According to DFT (LDA), Al₂PAs(112̄0) surface [R3m] (film thickness 11.8 Å) (remark: doubtful: it includes the strain energy of another functional's geometry) has an E_surf of 1.0 J/m2. According to optB88-vdW, the (11-20) surface of SrCa4S5 [R-3m] (8.1 Å film) (remark: doubtful: it includes the strain energy of another functional's geometry) has an E_surf of 1.1 J/m2. At the DFT-PBE level, LaMn₂Si₂(101) surface [I4/mmm] (film thickness 3.8 Å) shows an avg. NN distance r_NN of 2.499 Å, a film thickness measured between the outermost atomic centers of 2.801 Å and a minimum nearest-neighbour distance of 2.350 Å. At the AM05 level, a neutral C vacancy defect (VC) (next to 3 Hf and 3 Ta) in Hf₂TaC₃ [P3̄m1] (24-site supercell, all Δμ = 0 relative to the elemental phases) (remark: doubtful: it includes the strain energy of another functional's geometry) shows a formation energy E_f of 1.2 eV. At the WC level, ScInN₂(001) surface [I4₁/amd] (film thickness 4.5 Å) (remark: doubtful: it includes the strain energy of another functional's geometry) shows an E_surf of 1.1 J/m2. At the DFT-PBE level, an atomically thin sheet of Ga₂BiSbTe₆ (remark: doubtful) shows an ionization energy of 5.1 eV. At the AM05 level, an atomically thin sheet of MoS₂ shows an ionization energy of 5.8 eV. At the DFT-PBEsol level, GaAlSbBi(112̄0) surface [R3m] (film thickness 4.5 Å) shows a conduction band minimum below the vacuum level of 3.8 eV. According to DFT (LDA), an atomically thin sheet of ScSbSe₂Te [R3m] (1L) (remark: doubtful) has a conduction band minimum below the vacuum level of 5.1 eV. According to DFT-PBE, Nb₂WCN₂(112̄0) surface [P3m1] (film thickness 7.4 Å) has an E_surf of 3.0 J/m2. At the PET-OMat-S (machine-learned potential) level, a substitutional Ni impurity at the Al site (NiAl) in Al₄As₃P [P4̄3m] (1 of 16 replaced) shows a substitutional energy of 2.3 eV. At the DFT (LDA) level, a neutral Ga vacancy in spinel CdGa2O4 [Fd-3m] (28-atom cell) shows a total spin moment per cell of 3 μB and a maximum spin magnetic moment on a single atom of 0.406 μB. According to optB88-vdW, the (100) surface of Zn5S2Se2Te [Imm2] (8.0 Å film) has a calculated minimum vertical band gap of 1.472 eV. At the PET-MAD-S 1.6 (machine-learned potential) level, Na₂AlGaF₈ [Amm2] shows an ω_max(Γ) of the simulation cell of 671.0 cm-1. According to DFT (LDA), a (311)-oriented slab of Sr (approximately 8 Å thick, with Pb on the outermost Sr sites) has a calculated band gap of 0.0 eV. According to HSE06@PBE, SnGeSi₄(010) surface [Imm2] (H-terminated 6.0 Å slab) has a calculated band gap of 1.8 eV. According to DFT (LDA), Mg₃ZnS₃Te [Amm2] has a directional harmonic mean hole mass ⟨1/m_h*⟩⁻¹ of 0.329 mₑ and a ΔE_mix vs. Amm2 Zn₄S₃Te and Amm2 Mg₄S₃Te of -23.40 meV per atom. According to DFT-PBE, Sr2FeO4 [I4/mmm] has a maximum spin magnetic moment on a single atom of 2.753 μB. As measured, it has an ordered moment of 3.5 μB (for Fe, the largest in a cycloid that falls to 1.9 μB, at 1.8 K, by neutron diffraction, on a powder). According to optB88-vdW, VNbO₄(100) surface [Imm2] (film thickness 6.0 Å) has a calculated band gap of 0.0 eV. At the PBE+D3(BJ) level, a neutral Sb-on-Te antisite (site 4 of 4) in ScSb3Se2Te4 [Cm] (30-atom cell) shows an average outward relaxation of the first-neighbor shell around the defect of -0.057 Å and a largest host-atom relaxation distance of 0.134 Å. According to rSCAN, a neutral Ca vacancy defect (VCa) in CaCN₂ [C2/m] (-0.5% biaxial (0001) strain, 32-atom supercell, elemental reference states) (remark: doubtful: it includes the strain energy of another functional's geometry) has a formation energy E_f of 8.7 eV. At the BLYP level, the (100) surface of KNi2Se2 [I4/mmm] (3.9 Å film) shows an E_surf of 0.2 J/m2. According to DFT-PBE, a neutral In vacancy defect (VIn) (site 3 of 4) in In₄GaAs₅ [Cm] (30-atom simulation cell) has an average outward relaxation of the first-neighbor shell around the defect of -0.306 Å and a largest host-atom relaxation distance of 0.377 Å. At the DFT-PBE level, BaCd₂Sb₂(112̄0) surface [P3̄m1] (film thickness 4.9 Å) shows an avg. NN distance r_NN of 2.985 Å, a film thickness measured between the outermost atomic centers of 2.822 Å and a minimum nearest-neighbour distance of 2.857 Å. According to SevenNet-0 (machine-learned potential), a neutral Li vacancy in Na2LiF3 [P-3m1] (24-atom cell, from the pure elements) has a formation energy E_f of 6.1 eV. At the DFT-PBE level, neutral interstitial Bi (Biᵢ) in Li₂NbBiO₆ [R3] (40-atom simulation cell) shows a total spin moment per cell of 1 μB and a maximum spin magnetic moment on a single atom of 0.160 μB. At the DFT (LDA) level, a neutral O vacancy defect (VO) (next to 2 Hf and 1 Nb) in TiHf₂NbO₈ [Pmmm] (36-site supercell, all Δμ = 0 relative to the elemental phases) shows a formation energy E_f of 7.2 eV. According to DFT-PBE, a (101̄0)-oriented slab of Co (approximately 11 Å thick, with Fe on the outermost Co sites) has a vacuum work function of 4.5 eV. According to DFT-HSE06, stannite-type Cu₂FeSnSe₄ has a maximum spin magnetic moment on a single atom of 3.444 μB. At the DFT-PBEsol level, MgCd₃Se₂Te₂(112̄0) surface [P3m1] (film thickness 6.8 Å) shows a conduction band minimum below the vacuum level of 3.8 eV. At the DFT-PBE level, rock salt ZrN(001) surface [Fm3̄m] (film thickness 4.6 Å) shows a vacuum work function of 2.6 eV. Measurements on ZrN (Fm-3m) find a work function of 3.9 eV. At the RPBE level, Ta₃Al₃C₅ [Cm] shows a volume of 12 Å3/atom.